Q: What does r²SCAN give for RbBaAs (P63/mmc)?
A: The average volume per atom is 34.8 Å³/atom.

In the lab, AuCd (Pm-3m) shows a volume of 18.30 Å³/atom (diffraction).
Q: What does r²SCAN give for AuCd (I213)?
A: The average volume per atom is 18.9 Å³/atom.

Q: What does r²SCAN give for ScFe4As2 (P42/mnm)?
A: The average volume per atom is 14.5 Å³/atom.

When MoN (P63mc) is measured, the volume is 10.01 Å³/atom (diffraction).
Task: estimate the r²SCAN result for MoN (Cmce) (no spin).
Answer: average volume per atom 10.1 Å³/atom

Q: What does r²SCAN+rVV10 give for KCuS (Pnma)?
A: The average volume per atom is 28.4 Å³/atom.

Q: What does r²SCAN give for Am2O2(CN2) (P-3m1)?
A: The average volume per atom is 15.2 Å³/atom.

Q: What does GGA-PBEsol give for V2Fe4BeZn (R-3m)?
A: The average volume per atom is 10.6 Å³/atom.

Q: What does r²SCAN+rVV10 give for Sr5SnBr6 (C2/m)?
A: The average volume per atom is 38.5 Å³/atom.

Task: estimate the r²SCAN+rVV10 result for CaNi4As4 (P4/mmm).
Answer: average volume per atom 17.2 Å³/atom

Q: What does r²SCAN+rVV10 give for Bi3InSe6 (P21/m)?
A: The average volume per atom is 28.2 Å³/atom.

Measurements on GdPdCd (P-62m) find a volume of 21.67 Å³/atom (diffraction).
Q: What does r²SCAN give for GdPdCd (P-62m)?
A: The average volume per atom is 22.0 Å³/atom.

Task: estimate the r²SCAN result for Zn2WPN5 (Cc).
Answer: average volume per atom 13.3 Å³/atom